Simulation summary

We ran Tersoff (force field) on ordered Ge$_{0.25}$Si$_{0.75}$ [R3m, No. 160] (+2% biaxial strain in the (0001) plane) (remark: without LO-TO splitting) and found that its highest Γ-point phonon frequency is 501 cm^-1. Experiment gives Ge0.25Si0.75 (diamond-type random alloy, Fd-3m) a highest zone-centre phonon of 502 cm⁻¹ (film, 300 K, Raman scattering).
We ran MACE-MPA-0 (machine-learned potential) on VTaCSi [R3m] (remark: without LO-TO splitting) and found that its highest Γ-point phonon frequency is 527 cm^-1.
When a sheet of BN (+1.6% biaxial strain in its plane) is calculated with PW91 (remark: without LO-TO splitting), the highest Γ-point phonon frequency is 1259 cm^-1.
We ran DFT-PBE on Al$_2$Mo [Fm$\bar{3}$m, No. 225] (on the lattice of Al2Cu) (remark: without LO-TO splitting) and found that its highest Γ-point phonon frequency is 347 cm^-1.
We ran DFT-PBE on Al$_3$As$_2$Sb [I$\bar{4}$m2, No. 119] (+2% biaxial strain in the (001) plane) (remark: without LO-TO splitting) and found that its highest Γ-point phonon frequency is 346 cm^-1.
We ran DFT-PBEsol on ordered Hf$_{0.5}$Zr$_{0.25}$Ti$_{0.25}$O$_2$ [Cmmm, No. 65] (-2.4% biaxial strain in the (010) plane) (remark: without LO-TO splitting) and found that its highest Γ-point phonon frequency is 844 cm^-1.
When Si3Ge5 [Pmm2] is calculated with Tersoff (force field) (remark: without LO-TO splitting), the highest Γ-point phonon frequency is 496 cm^-1.
When Ge3Si [P-4m2] (+1.5% uniaxial strain along [100]) is calculated with GFN1-xTB (tight binding) (remark: without LO-TO splitting), the highest Γ-point phonon frequency is 320 cm^-1.
When In$_3$Ga$_2$AlAs$_6$ [Cm, No. 8] is calculated with PET-OMAD-S (machine-learned potential) (remark: without LO-TO splitting), the highest Γ-point phonon frequency is 338 cm^-1.
We ran MACE-MPA-0 (machine-learned potential) on Ga$_2$NP [P3m1, No. 156] (remark: without LO-TO splitting) and found that its highest Γ-point phonon frequency is 383 cm^-1.
When rubidium hydroxide [Cmcm, No. 63] (-1% biaxial strain in the (001) plane) is calculated with PET-OMat-S+D3(BJ) (machine-learned potential) (remark: without LO-TO splitting), the highest Γ-point phonon frequency is 3729 cm^-1.
When ordered Ba$_{0.5}$Sr$_{0.5}$Al$_4$ [Cmmm, No. 65] is calculated with SevenNet-0 (machine-learned potential) (remark: without LO-TO splitting), the highest Γ-point phonon frequency is 295 cm^-1.